Mg2ZrS4 (#65); LDA; E_f -1.5 eV/atom
wurtzite MgSe (P63mc); r²SCAN; E_f -1.5 eV/atom [expt.: MgSe (phase not stated): formation enthalpy = -272.9 kJ/mol]
InAlO3 (P63/mmc); HSE; E_f -2.4 eV/atom
KZn2Sb2 (#139); r²SCAN; E_f -0.3 eV/atom
HgH2PO4 (#2); HSE06+D3; E_f -1.5 eV/atom
Mg2WRe2O12 (#15); r²SCAN; E_f -2.2 eV/atom
RbAlTe2 (#119); r²SCAN+rVV10; E_f -0.9 eV/atom
ScPb (#141); r²SCAN; E_f -0.5 eV/atom
ZrRuSb (#189), no spin; r²SCAN; E_f -0.6 eV/atom
Ca2La4Ge2I7 (#12); r²SCAN+rVV10; E_f -1.6 eV/atom
Al2Si5P3 (I-4m2); r²SCAN; E_f -0.2 eV/atom
AlSiTe (#166); r²SCAN+rVV10; E_f -0.3 eV/atom
CsClF (#139); HSE; E_f -1.9 eV/atom
LiPt (Pm-3m); r²SCAN; E_f -0.5 eV/atom
Ba2ZnBi2 (#72); GGA-PBEsol; E_f -0.8 eV/atom
Pd3Ga2Al3Si (#44); r²SCAN; E_f -0.5 eV/atom
ZnBeGe2N4 (#31); r²SCAN+rVV10; E_f -0.6 eV/atom
MgMoO4 (#15); r²SCAN+rVV10; E_f -2.4 eV/atom [expt.: MgMoO4 (C2/m): formation enthalpy = -1400 kJ/mol (298 K, Kubaschewski's thermochemical tables)]
RbScO2 (#166); HSE; E_f -2.8 eV/atom
CsScO2 (#122); r²SCAN; E_f -2.9 eV/atom
RbSbP2S6 (#4); r²SCAN+rVV10; E_f -0.6 eV/atom
Ca2YbIn2H2 (#139); r²SCAN; E_f -0.6 eV/atom
PbLaAlS4 (P21); r²SCAN; E_f -1.5 eV/atom
Zn8Ti3SnO16 (#6); r²SCAN; E_f -2.2 eV/atom